We ran HSE06 hybrid DFT on Li₂MnBr₂Cl₂ (space group No. 65) (1 + 1 superlattice) and found that its calculated E_gap is 4.45 eV. When Nb₅V₅Pd₂ intermetallic (space group No. 47) (1 + 1 superlattice) is calculated with AM05, the reflectance at 589 nm is 63.80 %, the refractive index n (λ = 589 nm) is 3.030, the k (589 nm) is 4.152, the refractive index n (λ = 193 nm) is 0.847 and the k (193 nm) is 2.583. In the lab, PrNi2In (Pmma) shows a = 5.214, b = 4.107, c = 7.127 Å (single crystal, 295 K, single-crystal X-ray diffraction, on the paper's own axes). We ran GGA-PBEsol on PrNi₂In intermetallic (space group No. 51) and found that its crystallographic density Dx is 8.716 g/cm^3, its nearest-neighbor distance averaged over all atoms is 2.562 Å, its a-axis length is 5.104 Å, its b-axis length is 4.009 Å, its c is 6.949 Å and its mean bond length at the Pr site for 13-fold coordination is 3.081 Å. When Cs₆TeSe₅ (space group No. 157) is calculated with r2SCAN meta-GGA, the crystallographic density Dx is 3.908 g/cm^3, the nearest-neighbor distance averaged over all atoms is 3.076 Å, the a-axis length is 10.00 Å, the c is 6.471 Å and the mean bond length at the Cs site for 6-fold coordination is 3.731 Å. We ran GGA-PBEsol on LaYMgAl intermetallic (space group No. 99) and found that its formation enthalpy is -0.25 eV atom⁻¹. We ran PET-OMat-S (machine-learned potential) on BaCo₂Ga₂ intermetallic (space group No. 139) and found that its cell volume per atom is 20.6 A^3/atom. We ran r2SCAN meta-GGA on Au₃GaTe₂Se₂ (space group No. 42) (1 + 1 superlattice) and found that its crystallographic density Dx is 8.142 g/cm^3, its nearest-neighbor distance averaged over all atoms is 2.549 Å, its a-axis length is 8.282 Å, its b-axis length is 8.614 Å, its c is 12.28 Å and its mean bond length at the Te site for 4-fold coordination is 2.676 Å. When CoRhIn4 (space group Pmmm) (2 + 2 superlattice) is calculated with GGA-PBEsol, the cell volume per atom is 19.9 A^3/atom.